First-principles data

Within GGA-PBE, a (0 1 0) slab of orthorhombic MgSiN$_2$ (9.7 Å slab) is found to have an ionisation energy of 5.47 eV. An atomically thin sheet of MoWS$_4$ (space group Pm) (1 layer thick) was studied in HSE06@PBE, where its ionisation energy equals 5.99 eV. Within HSE06@PBE, a (1 1 0) slab of sphalerite ZnTe (4.4 Å slab) is found to have an ionisation energy of 5.94 eV. Experimentally, it has an ionisation energy of 5.76 eV ((110) face). Within r²SCAN, a (0 1 0) slab of ZnCdSe$_2$ (space group Pmc2$_1$) (21.6 Å slab) is found to have an ionisation energy of 5.84 eV. A (1 0 0) slab of Na$_3$AsSe$_4$ (space group P$\bar{4}$2$_1$c) (7.4 Å slab) was studied in GGA-PBE, where its ionisation energy equals 5.75 eV. Within GGA-PBE, the (100) surface of NaBiS2 (space group Fdd2) (4.1 Å film) is found to have an ionisation energy of 4.94 eV. Within GGA-PBEsol, the (11-20) surface of MgBeO2 (space group P3m1) (10.5 Å film) is found to have an ionisation energy of 5.26 eV. A (0 0 1) slab of SnS$_2$ (space group Fd$\bar{3}$m) (5.3 Å slab) was studied in GGA-PBE, where its ionisation energy equals 5.94 eV. In the lab, SnS2 (2H polytype, hexagonal layered, P-3m1) shows an ionisation energy of 6.44 eV (single crystal, (001) face, 300 K, XPS valence band and secondary electron cut-off). An atomically thin sheet of Ge$_4$SeS$_3$ was studied in r²SCAN, where its ionisation energy equals 4.39 eV. Within HSE06@PBE, a (0 1 0) slab of GeSi$_2$N$_4$ (space group P2$_1$/m) (7.4 Å slab) is found to have an ionisation energy of 6.71 eV. Within GGA-PBEsol, a (1 0 0) slab of ZnMgO$_2$ (space group Pmn2$_1$) (6.5 Å slab) is found to have an ionisation energy of 5.78 eV. An atomically thin sheet of WSeTe was studied in HSEsol (remark: doubtful), where its ionisation energy equals 4.96 eV. A (0 0 1) slab of Al$_2$Ge$_2$O$_7$ (space group C2/c) (9.1 Å slab) was studied in PBE0@PBE, where its ionisation energy equals 9.75 eV. A sheet of Pt3SSe5 (space group P31m) (3 layers) was studied in GGA-PBE (remark: doubtful), where its ionisation energy equals 4.96 eV. Within HSE, a (11$\bar{2}$0) slab of PbMgSSe (space group R3m) (4.0 Å slab) is found to have an ionisation energy of 5.91 eV. Within GGA-PBEsol, a (1 0 0) slab of Ga$_3$In$_2$As$_5$ (space group I$\bar{4}$m2) (6.2 Å slab) is found to have an ionisation energy of 4.84 eV. Within GGA-PBEsol, a (0 1 0) slab of InAlSc$_4$N$_6$ (space group Cmmm) (13.4 Å slab) is found to have an ionisation energy of 3.87 eV. Within HSE06@PBE, a (11$\bar{2}$0) slab of AlGa$_2$P$_2$As (space group P3m1) (5.9 Å slab) is found to have an ionisation energy of 5.82 eV. An atomically thin sheet of rhombohedral SbI$_3$ (space group R$\bar{3}$) (1 layer thick) was studied in DFT-LDA, where its ionisation energy equals 6.10 eV. Within GGA-PBE, the (11-20) surface of Mg2AsI (space group R3m) (4.4 Å film) is found to have an ionisation energy of 5.23 eV. A (1 0 0) slab of HfO$_2$ (space group Pca2$_1$) (7.9 Å slab) was studied in PW91, where its ionisation energy equals 7.13 eV. Within PBE+D3(BJ), an atomically thin sheet of As$_2$Se$_3$ (space group P2$_1$/c) (2 layers thick) is found to have an ionisation energy of 5.09 eV. The (001) surface of rock-salt CaTe (space group Fm-3m) (9.4 Å film) was studied in PBEsol+D3(BJ), where its ionisation energy equals 4.64 eV. Within HSE06@PBE, an atomically thin sheet of CdI2-type MgCl$_2$ (2 layers thick) is found to have an ionisation energy of 9.17 eV.